* ScCu3Ho2O6 (space group P63/mcm): hybrid DFT (HSE06) (remark: 4f levels left out) theoretical minimum direct energy gap 3.93 eV
* Th4Ba2LiRbCO3F12 (space group C2/m), (0 0 1) facet: band alignment in G0W0 (on r2SCAN's bands) (remark: from the mean of two faces 3.4 eV apart; the crystal distorts in a learned potential) G0W0 ionization potential of the most stable surface 5.63 eV, EA (G0W0) 1.78 eV
* Y2Ge3Te6 (space group C2/m): hybrid DFT (HSE06) theoretical minimum direct energy gap 1.60 eV, theoretical E_g^SOC 1.46 eV
* wurtzite AlSb (space group P63mc): hybrid DFT (HSE06) theoretical minimum direct energy gap 1.63 eV, theoretical E_g^SOC 1.40 eV [lab value: AlSb (F-43m): band gap 1.65 eV (300 K); AlSb (phase not stated): smallest direct gap 2.3 eV (298 K, at zone centre)]
* Re2Zn4Te5O26 (space group P-3): r2SCAN+rVV10 crystal density 6.19 g/cm³, energy relative to competing phases 56 meV per atom, cohesive energy E_c 4.28 eV atom⁻¹
* Ag20Ge10OS20 (space group P-1): hybrid DFT (HSE06) formation energy -0.3 eV atom⁻¹
* Ca4Cu3Ga (space group Amm2): DFT (PBEsol) B_0 40 GPa
* CuCa3LiO6 (space group R-3c): DFT (r2SCAN) magnetic moment 0.0 μB per atom
* Ni6ZrSc (space group P-6m2): DFT (r2SCAN) average volume per atom 13 Å^3/atom
* Sn4Zr5O15 (space group P-1), (0 0 1) facet: DFT (r2SCAN) E_ads of H2O (this calculation's functional) -0.47 eV
* MnLi31O8Cl16 (space group P4mm): DFT (r2SCAN) average volume per atom 14 Å^3/atom
* ordered K2Hg0.75Cd0.25Te (space group Pm-3m), (2 2 1) facet: r2SCAN+rVV10 E_surf 0.3 J m⁻²
* Na2ZnNiO4 (space group P2/c): r2SCAN+U modulus of rigidity (G) 74 GPa, Young's modulus (Y) 186 GPa
* zinc blende BeTe: r2SCAN+rVV10 B_0 61 GPa [lab value: bulk modulus 66.8 GPa (zinc blende (B3), powder, 300 K)]
* Ni2Rh3Pt3 (space group Im-3m): DFT (r2SCAN) crystal density 15.32 g/cm³, energy relative to competing phases 33 meV per atom, cohesive energy E_c 5.38 eV atom⁻¹, density of states at the Fermi energy 1.12 per eV per atom
* alpha-GaO2H (space group Pnma): DFT (r2SCAN) self-trapping energy E_ST of a hole 0.87 eV, depth of the in-gap state of the self-trapped hole 2.95 eV